Computed values

Calculations on Ca3Ti2SnO9 [Amm2] with MACE-MPA-0 (machine-learned potential) yield a ΔHf of -2.94 eV/atom. With PBE, we obtain for CaMgCuS3 [P-6] (+1% uniaxial strain along [0001]) a N(E) within ~0.2 eV of EF of 0.500 states/eV per atom, an energy difference ΔE with respect to the unstrained lattice of 0.683 meV/atom and a tension-positive uniaxial stress of 1.214 GPa. Calculations on HfTi3N4Cl4 [Cmm2] with PET-OMat-S+D3(BJ) (machine-learned potential) yield an atomic volume of 17.1 A^3/atom. Calculations on a sheet of MnFeBr4 with PBE yield a computed VBM–CBM gap of 0.00 eV. With HSE06@PBE, we obtain for ordered GaSe0.25S0.75 [P3m1] (-0.8% biaxial strain in the (0001) plane) a computed VBM–CBM gap of 2.18 eV. With HSE06, we obtain for Na3BiSe3 [P213] (at 2 GPa) a computed VBM–CBM gap of 2.41 eV. With PBE, we obtain for HfSiO4 [P-4m2] a conduction-band effective mass of 0.34 mₑ. With r2SCAN, we obtain for RuNiGe2 [Pmc21] (+2.4% biaxial strain in the (001) plane, other dimensions held) a ⟨dNN⟩ of 2.416 Å, a minimum first-shell coordination distance d_min of Ni of 2.393 Å and a maximum first-shell Ni–neighbour separation r_max of 2.542 Å. Calculations on cinnabar-phase HgSe with PBE yield an atomic volume of 23.7 A^3/atom. Experimentally, HgSe (F-43m) has a volume of 27.98 Å³/atom (diffraction). With PBE+D3(BJ), we obtain for BiSbSe3 [Cm] (at 4.5 GPa) a maximum first-shell Se–neighbour separation r_max of 3.010 Å and a ΔV/V of -9.654 %. Calculations on MoSSe [P63mc] (+2.25% biaxial strain in the (0001) plane) with PBE+D3(BJ) yield an atomic volume of 19.1 A^3/atom. Calculations on cubic CsMnF3 [Pm-3m] with HSEsol yield a computed VBM–CBM gap of 5.96 eV. Calculations on GeSi2N4 [Pm] (-1% biaxial strain in the (100) plane) with PBEsol yield a harmonic average of the effective mass of holes over crystal directions of 1.184 mₑ, an energy difference ΔE with respect to the unstrained lattice of 2.844 meV/atom and a mean in-plane stress σ∥ (positive = tensile) of -4.194 GPa. With PBEsol, we obtain for Co7Ni [Pmm2] (+1.5% biaxial strain in the (001) plane) a total magnetic moment per atom of 1.48 μB per atom. Calculations on AgCuAl2 [Fm-3m] with PBEsol yield a N(E) within ~0.2 eV of EF of 0.390 states/eV per atom and a mean Fermi speed of 8.793 10⁵ m/s. With LDA, we obtain for nitratine (NaNO3) [R-3c] (+1.5% biaxial strain in the (11-20) plane, other dimensions held) a conduction-band effective mass of 2.42 mₑ.